Simulation summary

We ran DFT (PBEsol) on WPtBaO₆ (P312) and found that its computed lowest direct band-gap energy E_dir is 1.779 eV. When GaInRbCsO₄ (I4̄) (at 9 GPa) is calculated with DFT (PBEsol) (remark: without LO-TO splitting), the top zone-centre optical mode is 747 cm^-1. When W5Ag (Cmmm) (+1% biaxial strain in the (001) plane) is calculated with EAM (force field), the softest optical mode frequency at q = 0 (negative if unstable) is 113.9 cm^-1. When SnNiIn (F4̄3m) is calculated with hybrid DFT (HSE06), the computed energy band gap is 0.00 eV. When MgSiPAs (I2₁2₁2₁) is calculated with evGW@r²SCAN, the computed energy band gap is 2.10 eV. We ran DFT (r2SCAN) on cubic iron(II,III) oxide (under uniaxial strain of +1.5% in the [001] direction) and found that its softest optical mode frequency at q = 0 (negative if unstable) is 133.1 cm^-1. We ran MACE-MPA-0 (machine-learned potential) on LiRuO₃ (Pmmm) and found that its E_f is -1.28 eV per atom. When Al₂In₂AsP₃ (P3m1) is calculated with CAM-B3LYP, the computed energy band gap is 4.21 eV. When KAuSe2 (P4/mbm) is calculated with hybrid DFT (HSE06), the cell volume per atom is 28.7 Å³/atom. Experimentally, KAuSe2 (P4/mbm) has a volume of 27.16 Å³/atom (diffraction). When Mg₂Si₂PSbAs₂ (C2) ((001) in-plane biaxial strain of +3%, no out-of-plane cell relaxation) is calculated with DFT (PBEsol), the computed energy band gap is 0.82 eV. When ReV₂ (P3̄m1) is calculated with PET-MAD-S 1.6 (machine-learned potential), the cell volume per atom is 13.7 Å³/atom. We ran LAK on Sn₃PdSr (Fmm2) and found that its computed energy band gap is 0.00 eV. When Ga5AlSb4As2 (P3m1) is calculated with DFT (PBEsol) (remark: without LO-TO splitting), the top zone-centre optical mode is 338 cm^-1. When BeNa₂GeSe₃S (P1) (biaxial ε_∥ = -0.75%, (001) plane) is calculated with hybrid DFT (HSE06), the computed lowest direct band-gap energy E_dir is 3.276 eV. We ran DFT (PBEsol) on TiBaP₂S₈ (P3̄) ((0001) in-plane biaxial strain of +4.5%, no out-of-plane cell relaxation) and found that its softest optical mode frequency at q = 0 (negative if unstable) is 37.17 cm^-1. We ran LDA+U on ordered Mg₀.₅Cd₀.₅S (I4̄2d) and found that its mean clamped-ion dielectric constant is 5.123, its long-wavelength refractive index n_∞ averaged over polarisation directions is 2.263 and its Δn (n_e − n_o) is 0.004.